formula  space group  case  theory  result  measured
spinel Co3S4  -  -  rev-vdW-DF2  cell volume per atom 14.2 A^3/atom  volume = 14.91 Å³/atom (diffraction)
NaH  Fm-3m  r2SCAN-optimized structure  diffusion Monte Carlo  energy required to separate the solid into free neutral atoms 2.03 eV atom⁻¹  cohesive energy = 91.8 kcal/mol (298 K)